Calculated properties

Compound  Symmetry  Case  Functional  Remark  Result  experimental value
trigonal TiZr2S3Se3  #156  -  HSEsol  -  calculated smallest direct gap 0.965 eV  -
cubic LiVOsGe  #216  in the unit cell of LiVOsSi  PBE0  -  calculated smallest direct gap 2.275 eV  -
rutile-type magnesium dihydride  -  -  HSEsol  -  calculated smallest direct gap 5.642 eV  -
orthorhombic Ga2AlB2N5  #44  under an applied pressure of 2 GPa  SCAN  -  calculated smallest direct gap 3.414 eV  -
tetragonal Cu3Ga3SiSe8  #81  -  HSE06 hybrid DFT  -  calculated smallest direct gap 1.992 eV  -
tetragonal LuSi2TaO8  #82  in the unit cell of LaSi2TaO8  HSE06 hybrid DFT  -  calculated smallest direct gap 5.021 eV  -
rhombohedral MgCdZnTe3  #160  -  evGW0@PBEsol  -  calculated smallest direct gap 2.057 eV  -
monoclinic NaYAs2O7  #5  +2% [100] uniaxial strain  HSE06 hybrid DFT  -  calculated smallest direct gap 5.847 eV  -
KAlMo2O8  P-3m1  -  mBEEF  -  calculated smallest direct gap 4.358 eV  -
rhombohedral InAlS3  #161  -  HSE06 hybrid DFT  -  calculated smallest direct gap 2.714 eV  -
cubic PdTl2Cl6  #225  -  r2SCAN meta-GGA  doubtful: two programs disagree under PBEsol  calculated smallest direct gap 1.227 eV  -
Be2CuAlS4  I-42m  -  GW (G₀W₀@PBEsol)  -  calculated smallest direct gap 3.419 eV  -
monoclinic barium metastannate (BaSnO3)  #12  -  HSE06 hybrid DFT  -  calculated smallest direct gap 4.002 eV  BaSnO3 (cubic perovskite, Pm-3m): smallest direct gap 3.57 eV (single crystal, 300 K, STEM-EELS)
orthorhombic copper aluminum dioxide (CuAlO2)  #33  -  HSE06 hybrid DFT  -  calculated smallest direct gap 2.172 eV  -
trigonal SrMgS2O8  #164  -  HSE06 hybrid DFT  -  calculated smallest direct gap 7.697 eV  -
YHOSe  P21/m  -4.5% biaxial strain in the (001) plane  mBJ  -  calculated smallest direct gap 3.269 eV  -
tetragonal KAlS2  #122  in the unit cell of KAlSe2  r2SCAN meta-GGA  -  calculated smallest direct gap 3.756 eV  -
monoclinic Mg2HfTiN4  #10  +1% [001] uniaxial strain  WC  -  calculated smallest direct gap 0.593 eV  -
rhombohedral Ga4AlBN6  #146  -  DFT (PBEsol)  -  calculated smallest direct gap 2.685 eV  -
monoclinic CsRbAu2Cl2F4  #8  -  HSEsol+SOC  -  calculated smallest direct gap 2.994 eV  -
Rb2SeBr4  I4/mmm  +1% biaxial strain in the (110) plane  r2SCAN meta-GGA  -  calculated smallest direct gap 2.149 eV  -
SnCd4Se5  I-4  +1% biaxial strain in the (001) plane  WC  -  calculated smallest direct gap 1.391 eV  -
SiP  R-3m  -2% biaxial strain in the (0001) plane  TM  -  calculated smallest direct gap 2.210 eV  unstrained SiP (Cmc21): band gap 1.71 eV
tetragonal HgZnSe2  #122  under an applied pressure of 4.5 GPa  DFT (PBEsol)  doubtful: the gap is so narrow that the bands may be crossed or inverted  calculated smallest direct gap 0.132 eV  -
B1 lead monoselenide  -  +2.4% (110) biaxial strain, out-of-plane dimension fixed  HSE12  -  calculated smallest direct gap 1.085 eV; energy relative to the unstrained cell 12.11 meV/atom; mean in-plane stress, positive in tension 2.613 GPa  unstrained PbSe (rocksalt, Fm-3m): smallest direct gap 0.29 eV (300 K, direct)
Li2TeIBr5  Cm  +2% uniaxial strain along [100]  r2SCAN+D4  -  calculated smallest direct gap 2.365 eV  -
rhombohedral Ca2ScNbO6  #148  -  TPSSh  -  calculated smallest direct gap 4.392 eV  -
trigonal BaSr2ZnSi2O8  #164  (11-20)-plane biaxial strain: -0.75%  HSE06 hybrid DFT  -  calculated smallest direct gap 6.564 eV  -
LiInS2  Pmn21  -  r2SCAN+D3(BJ)-ATM  -  calculated smallest direct gap 1.712 eV  LiInS2 (Pna21): band gap 3.59 eV (298 K)
rock-salt zinc monoxide  #225  +5.4% shear deformation between [110] and [001]  DFT-LDA  -  calculated smallest direct gap 2.483 eV  unstrained ZnO (wurtzite, P63mc): band gap 3.37 eV (bulk)
trigonal Ga2AlAs3  #156  (0001)-plane biaxial strain: +2.4%  DD-PBE0  -  calculated smallest direct gap 0.841 eV  -
BiSbTe2Br2  Pm  on the lattice of BiSbTe2I2  vdW-DF3-opt2  -  calculated smallest direct gap 1.037 eV  -